[HSE06, corrected for spin-orbit coupling] 1T-SnSe2 (P-3m1): formation enthalpy = -0.39 eV per atom [observed: formation enthalpy -124.7 kJ/mol (298 K)]
[r2SCAN+rVV10] RbC8 (Fddd): formation enthalpy = -0.06 eV per atom [observed: formation enthalpy -48.5 kJ/mol (from graphite and excess metal)]
[GGA-PBEsol] LiGdF4 (I41/a): formation enthalpy = -3.72 eV per atom
[r²SCAN] ottemannite Sn2S3 (Pnma, No. 62): formation enthalpy = -0.49 eV per atom [observed: formation enthalpy -63 kcal/mol (298 K)]
[MACE-MPA-0 (a learned potential that was trained on PBE), at its own relaxed structure and not DFT's] ZnBr2 (I4_1/acd, No. 142): formation enthalpy = -0.91 eV per atom [observed: formation enthalpy -78.6 kcal/mol, or -1.14 eV/atom (298 K)]
[optB86b-vdW] TiOBr (Pmmn): formation enthalpy = -2.25 eV per atom
[BEEF-vdW, with its ensemble's spread] InBr3 (C2/m, No. 12): formation enthalpy = -0.85 eV per atom [observed: formation enthalpy -428.8 kJ/mol (at 298 K)]
[r2SCAN+D3] In2HgTe4 (I-42m, No. 121): formation enthalpy = -0.39 eV per atom
[revPBE] marcasite-type OsP2: formation enthalpy = -0.50 eV per atom [observed: formation enthalpy -33 kcal/mol, or -0.477 eV/atom (298 K)]
[revPBE+D3] 3R-ZrCl2 (R3m): formation enthalpy = -1.81 eV per atom [observed: ZrCl2 (phase not stated): formation enthalpy -124.3 kcal/mol (298 K)]
[optB88-vdW] Sn2LiAs2 (R-3m, No. 166): formation enthalpy = -0.29 eV per atom
[SCAN] rock-salt CaTe (Fm-3m, No. 225): formation enthalpy = -1.84 eV per atom [observed: formation enthalpy -263.6 kJ/mol (B1, 298.15 K)]
[PET-MAD (a learned potential that was trained on r2SCAN), at its own relaxed structure and not DFT's] Sn3Hf5 (P6_3/mcm, No. 193): formation enthalpy = -0.42 eV per atom
[B3LYP] ZnGdCsTe3 (Cmcm, No. 63): formation enthalpy = -1.34 eV per atom
[B3LYP] BiVO8Se2 (P2_1/c, No. 14) (remark: it relaxed far from the starting structure): formation enthalpy = -1.37 eV per atom
[PBE0] MnBaO3 (P6_3mc, No. 186): formation enthalpy = -2.33 eV per atom
[GGA-PBE] TiCl4 (P2_1/c, No. 14) (remark: it relaxed far from the starting structure): formation enthalpy = -1.66 eV per atom
[rev-vdW-DF2] tolbachite (CuCl2): formation enthalpy = -0.66 eV per atom [observed: formation enthalpy -220.1 kJ/mol (298 K)]
[PBE+D3] monoclinic KClO3 (P21/m): formation enthalpy = -0.82 eV per atom [observed: formation enthalpy -389.1 kJ/mol (monoclinic, 298 K)]
[revPBE] mixed-valence perovskite AuCsCl3: formation enthalpy = -1.05 eV per atom
[r2SCAN+rVV10, corrected for spin-orbit coupling] PdSn2 (I41/acd): formation enthalpy = -0.36 eV per atom [observed: formation enthalpy -150 kJ/mol (at 300 K, by direct drop calorimetry)]
[MS2] diopside (MgCaSi2O6): formation enthalpy = -3.00 eV per atom [observed: formation enthalpy -3210.8 kJ/mol (diopside, 298.15 K)]
[BEEF-vdW] FeNbSb half-Heusler: formation enthalpy = -0.25 eV per atom
[PBE+U] alpha-Co2SiO4: formation enthalpy = -2.04 eV per atom [observed: formation enthalpy -1411 kJ/mol (orthorhombic)]